DFT results

According to PBE, TiNbGeSi3 [C2] (remark: doubtful: it includes the strain energy of another functional's geometry) has a formation energy from the elements of -0.46 eV atom⁻¹.
At the PBE level, CdIn4As4Se [R3m] shows a formation energy from the elements of -0.31 eV atom⁻¹.
At the PBE level, ordered Cd₀.₂₅Zn₀.₇₅S₀.₅Se₀.₅ [P3m1] (remark: doubtful: it includes the strain energy of another functional's geometry) shows a formation energy from the elements of -0.68 eV atom⁻¹.
According to PET-OMat-S (machine-learned potential), ordered Sn₀.₅Si₀.₅C [R3m] has a formation energy from the elements of 0.40 eV atom⁻¹.
At the PBE level, Ru2TaNbO8 [Immm] shows a formation energy from the elements of -1.88 eV atom⁻¹.
At the LAK level, Y₄O₄TeSe [Cmmm] (remark: doubtful: it includes the strain energy of another functional's geometry) shows a formation energy from the elements of -3.28 eV atom⁻¹.
At the LDA level, a sheet of FeCoSeTe [Pmm2] (1-layer) (remark: doubtful: it includes the strain energy of another functional's geometry) shows a formation energy from the elements of -0.04 eV atom⁻¹.
According to PBE, Hf4SnGeSi2O16 [P-4m2] (remark: doubtful: it includes the strain energy of another functional's geometry) has a formation energy from the elements of -2.81 eV atom⁻¹.
At the PBEsol level, ordered Sr₂TiTa₀.₅Nb₀.₅O₆ [I4/mmm] shows a formation energy from the elements of -3.16 eV atom⁻¹.
At the PBE level, SrCaPbSnO₆ [Cm] shows a formation energy from the elements of -1.96 eV atom⁻¹.
According to SevenNet-l3i5 (machine-learned potential), GeSb₂Se₂Te₂ [R3m] (remark: doubtful: it includes the strain energy of another functional's geometry) has a formation energy from the elements of -0.15 eV atom⁻¹.
At the PBE level, TiTaAl2 [Pmmm] (remark: doubtful: it includes the strain energy of another functional's geometry) shows a formation energy from the elements of -0.32 eV atom⁻¹.
At the PBE level, WMoSe2Te2 [P-6m2] (remark: doubtful: it includes the strain energy of another functional's geometry) shows a formation energy from the elements of -0.35 eV atom⁻¹.
According to PET-MAD-S 1.6 (machine-learned potential), Ta₂NbN₃ [P-62c] has a formation energy from the elements of -1.30 eV atom⁻¹.
According to LDA, ordered NiGe₀.₅Si₀.₅ [Pmn2₁] has a formation energy from the elements of -0.47 eV atom⁻¹.
According to PET-OMat-S+D3(BJ) (machine-learned potential), ordered Sn₀.₂₅Si₀.₇₅C [P-43m] has a formation energy from the elements of 0.03 eV atom⁻¹.
According to MACE-MPA-0 (machine-learned potential), BaSrRuSnO₆ [I-4] has a formation energy from the elements of -2.07 eV atom⁻¹.
At the LDA level, lithium metagallate [P4₁2₁2] (remark: doubtful: it includes the strain energy of another functional's geometry) shows a formation energy from the elements of -2.20 eV atom⁻¹.
According to PET-MAD-S 1.6 (machine-learned potential), NbSnS4 [P2/m] (remark: doubtful: it includes the strain energy of another functional's geometry) has a formation energy from the elements of -0.80 eV atom⁻¹.
At the PBEsol level, ilmenite NiTiO3 [R-3] (remark: not the ground state) shows a formation energy from the elements of -2.13 eV atom⁻¹. Experiment gives it a formation enthalpy of -2.492 eV/atom (298 K, Kubaschewski's thermochemical tables).
According to PET-MAD-S 1.6 (machine-learned potential), ordered Ta₀.₇₅Nb₀.₂₅C [C2/m] has a formation energy from the elements of -0.73 eV atom⁻¹.
According to SCAN, Co2CSe [Pmn21] (remark: doubtful: it includes the strain energy of another functional's geometry) has a formation energy from the elements of 0.27 eV atom⁻¹.
At the PBEsol level, vacancy-ordered double perovskite cesium hexachlorotungstate(IV) (remark: doubtful: it includes the strain energy of another functional's geometry) shows a formation energy from the elements of -1.44 eV atom⁻¹. Measurements on it find a formation enthalpy of -1446 kJ/mol (298 K, combustion calorimetry).
At the PBE level, tuite (Ca₃P₂O₈) shows a formation energy from the elements of -2.82 eV atom⁻¹. Measurements on Ca3P2O8 (phase not stated) find a formation enthalpy of -4116 kJ/mol (298 K).
At the PBEsol level, ordered Mg₀.₅Cd₀.₅SO₄ [Amm2] shows a formation energy from the elements of -1.73 eV atom⁻¹.
At the PBE+D3(BJ) level, ordered In₀.₅Ga₀.₅Se [R3m] shows a formation energy from the elements of -0.49 eV atom⁻¹.
At the WC level, AlGa5As4Sb2 [P1] (remark: doubtful: it includes the strain energy of another functional's geometry) shows a formation energy from the elements of -0.25 eV atom⁻¹.
According to PBEsol, Li2Ga2AlSn [Cm] has a formation energy from the elements of -0.20 eV atom⁻¹.
According to WC, Co₅Cu [P-62m] (remark: doubtful: it includes the strain energy of another functional's geometry) has a formation energy from the elements of 0.07 eV atom⁻¹.
According to r2SCAN, Hf3TiC2N2 [P4mm] has a formation energy from the elements of -1.53 eV atom⁻¹.
According to MACE-MPA-0 (machine-learned potential), Al₇Te₁₀ [R32] has a formation energy from the elements of -0.47 eV atom⁻¹.
At the PET-OMat-S (machine-learned potential) level, AgIn [P-6m2] shows a formation energy from the elements of 0.00 eV atom⁻¹.